1. NaCl-type SnS: r²SCAN+rVV10 shear modulus (VRH average) 34.16 GPa, VRH Young's modulus 86.51 GPa, relative energy vs. the Pnma polymorph 88.59 meV per atom [expt.: SnS (Pnma): shear modulus = 14.5 GPa (ultrasonic pulse echo), Young's modulus = 39.6 GPa (ultrasonic pulse echo)]
2. Sr2Pt5Mg5 (space group Amm2): PET-OMAD-S (machine-learned potential) shear modulus (VRH average) 33.74 GPa, VRH Young's modulus 88.35 GPa
3. TiCrCN (space group No. 123): MACE-MPA-0 (machine-learned potential) (remark: not the ground state) shear modulus (VRH average) 116.4 GPa, VRH Young's modulus 293.3 GPa, C11 321.1 GPa, C12 149.3 GPa, C13 112.9 GPa, C33 450.8 GPa
4. CoPtAl2 (space group No. 123): SevenNet-0 (machine-learned potential) shear modulus (VRH average) 35.62 GPa, VRH Young's modulus 99.83 GPa, C11 180.8 GPa, C12 151.5 GPa, C13 164.6 GPa, C33 218.2 GPa
5. Hf2Zr2N3 (space group No. 160): PET-OMAD-S (machine-learned potential) shear modulus (VRH average) 96.22 GPa, VRH Young's modulus 248.1 GPa, C11 354.3 GPa, C12 119.5 GPa, C13 116.2 GPa, C33 351.7 GPa
6. Se (space group No. 152): PET-MAD-S 1.6+D3(BJ) (machine-learned potential) (remark: doubtful: it relaxed to a cell whose proportions differ from the given one's by over 8%) shear modulus (VRH average) 7.96 GPa, VRH Young's modulus 19.82 GPa, C11 14.83 GPa, C12 4.73 GPa, C13 9.09 GPa, C33 69.64 GPa [expt.: shear modulus = 6.6 GPa (trigonal gray, polycrystal), Young's modulus = 23.4 GPa (trigonal, isotropic value calculated from elastic data), C11 = 18.6 GPa (trigonal, single crystal, 298 K), C12 = 7.3 GPa (trigonal, single crystal, 298 K), C13 = 26.2 GPa (hexagonal, single crystal, 300 K), C33 = 74.1 GPa]
7. PbCd5Se5Te (space group No. 8): PET-MAD-S 1.6 (machine-learned potential) shear modulus (VRH average) 7.18 GPa, VRH Young's modulus 20.10 GPa, Poisson's ratio ν_H in the Hill approximation 0.399, polycrystalline longitudinal sound velocity 2.719 km s⁻¹, polycrystalline transverse sound velocity 1.113 km s⁻¹, Debye characteristic temperature from elastic data 119.6 K
8. FeNi3AgAl3 (space group No. 99): PET-OMat-S (machine-learned potential) shear modulus (VRH average) 62.27 GPa, VRH Young's modulus 164.0 GPa, C11 195.0 GPa, C12 130.7 GPa, C13 129.0 GPa, C33 175.8 GPa
9. Pt3Zn3SiSn (space group No. 38): PET-OMAD-S (machine-learned potential) shear modulus (VRH average) 14.20 GPa, VRH Young's modulus 41.22 GPa
10. WSi3O8 (space group No. 12): PET-OMat-S (machine-learned potential) shear modulus (VRH average) 155.9 GPa, VRH Young's modulus 392.0 GPa, Poisson's ratio ν_H in the Hill approximation 0.257, polycrystalline longitudinal sound velocity 8.861 km s⁻¹, polycrystalline transverse sound velocity 5.068 km s⁻¹, Debye characteristic temperature from elastic data 805.1 K
11. MoSnSi (space group No. 153): MACE-MPA-0 (machine-learned potential) shear modulus (VRH average) 62.41 GPa, VRH Young's modulus 168.0 GPa, C11 252.1 GPa, C12 139.3 GPa, C13 144.6 GPa, C33 276.2 GPa
12. PtAuIn2Ge2 (space group No. 166): SevenNet-l3i5 (machine-learned potential) shear modulus (VRH average) 10.28 GPa, VRH Young's modulus 29.28 GPa, C11 86.83 GPa, C12 61.47 GPa, C13 55.75 GPa, C33 68.98 GPa